[PET-OMAD-S (machine-learned potential)] Cd2Hg3S3Se2 (space group R3m, rhombohedral) (remark: without LO-TO splitting): highest-frequency Γ mode without LO–TO splitting = 273 1/cm
[PET-OMat-S (machine-learned potential)] SiGe (space group P-3m1), -1.5% uniaxial strain along [0001] (remark: without LO-TO splitting): highest-frequency Γ mode without LO–TO splitting = 472 1/cm [experiment: Si0.5Ge0.5 (diamond-type random alloy, Fd-3m): highest zone-centre phonon 490 cm⁻¹ (film, 300 K, Raman scattering)]
[MACE-MPA-0 (machine-learned potential)] MnMoCS (space group P-6m2, hexagonal) (remark: without LO-TO splitting): highest-frequency Γ mode without LO–TO splitting = 372 1/cm
[SevenNet-l3i5+D3(BJ) (machine-learned potential)] ordered In0.25Ga0.75S (space group P3m1, trigonal) (remark: without LO-TO splitting): highest-frequency Γ mode without LO–TO splitting = 323 1/cm
[PET-OMat-S (machine-learned potential)] ZrVTi2Ge2Si6 (space group C2) (remark: without LO-TO splitting): highest-frequency Γ mode without LO–TO splitting = 385 1/cm
[WC] TiSe2, sheet (remark: without LO-TO splitting): highest-frequency Γ mode without LO–TO splitting = 298 1/cm
[revPBE] Au2AlSn (space group P-6m2, hexagonal), -2.25% [0001] uniaxial strain (remark: without LO-TO splitting): highest-frequency Γ mode without LO–TO splitting = 185 1/cm
[MACE-MPA-0 (machine-learned potential)] VW4C5 (space group P-6m2) (remark: without LO-TO splitting): highest-frequency Γ mode without LO–TO splitting = 659 1/cm
[DFT-PBE] cubic K3Sb, under an applied pressure of 4 GPa (remark: without LO-TO splitting): highest-frequency Γ mode without LO–TO splitting = 142 1/cm
[GFN1-xTB (tight binding)] SnSi4C5 (space group P3m1) (remark: without LO-TO splitting): highest-frequency Γ mode without LO–TO splitting = 876 1/cm
[PET-OMat-S (machine-learned potential)] RuCu2Al6 (space group P-3m1, trigonal) (remark: without LO-TO splitting): highest-frequency Γ mode without LO–TO splitting = 299 1/cm
[DFT-r2SCAN] CuGaS2 (space group P4/mmm, tetragonal), +3% [001] uniaxial strain (remark: without LO-TO splitting): highest-frequency Γ mode without LO–TO splitting = 281 1/cm [experiment: unstrained CuGaS2 (chalcopyrite, I-42d): highest zone-centre phonon 372 cm⁻¹ (Raman spectroscopy)]
[PET-OMat-S (machine-learned potential)] PdPtP (space group P-62m, hexagonal) (remark: without LO-TO splitting): highest-frequency Γ mode without LO–TO splitting = 359 1/cm
[DFT-PBE] rosiaite-type SrSb2O6 (remark: without LO-TO splitting): highest-frequency Γ mode without LO–TO splitting = 629 1/cm
[DFT-PBE] TaTeSe, sheet (remark: without LO-TO splitting): highest-frequency Γ mode without LO–TO splitting = 233 1/cm
[PET-OMat-S (machine-learned potential)] AgZn5AlSn (space group R3m) (remark: without LO-TO splitting): highest-frequency Γ mode without LO–TO splitting = 209 1/cm
[PET-MAD-S 1.6 (machine-learned potential)] Ag2ZnSiH8 (space group P3m1) (remark: without LO-TO splitting): highest-frequency Γ mode without LO–TO splitting = 2224 1/cm
[modified Tersoff (force field)] 2H-Si (remark: without LO-TO splitting): highest-frequency Γ mode without LO–TO splitting = 614 1/cm [experiment: highest zone-centre phonon 516 cm⁻¹ (4-layer polytype, powder, Raman at room temperature)]
[MACE-MPA-0 (machine-learned potential)] Mg6CdZnO8 (space group Cmmm, orthorhombic) (remark: without LO-TO splitting): highest-frequency Γ mode without LO–TO splitting = 560 1/cm
[MACE-MPA-0 (machine-learned potential)] ZnSiS3, sheet (remark: without LO-TO splitting): highest-frequency Γ mode without LO–TO splitting = 439 1/cm
[DFT-PBEsol] In3GaPAs3 (space group Pmm2, orthorhombic) (remark: without LO-TO splitting): highest-frequency Γ mode without LO–TO splitting = 311 1/cm
[DFT-PBE] RuSi (space group P213), on the lattice of CoSi (remark: without LO-TO splitting): highest-frequency Γ mode without LO–TO splitting = 559 1/cm
[PET-OMAD-S (machine-learned potential)] ZrSn2PtS8 (space group C2/m, monoclinic) (remark: without LO-TO splitting): highest-frequency Γ mode without LO–TO splitting = 322 1/cm
[RPBE] β-tridymite SiO2 (space group P63/mmc), +1.6% uniaxial strain along [0001] (remark: without LO-TO splitting): highest-frequency Γ mode without LO–TO splitting = 1190 1/cm [experiment: unstrained SiO2 (P42/mnm): highest zone-centre phonon 966.2 cm⁻¹ (Raman)]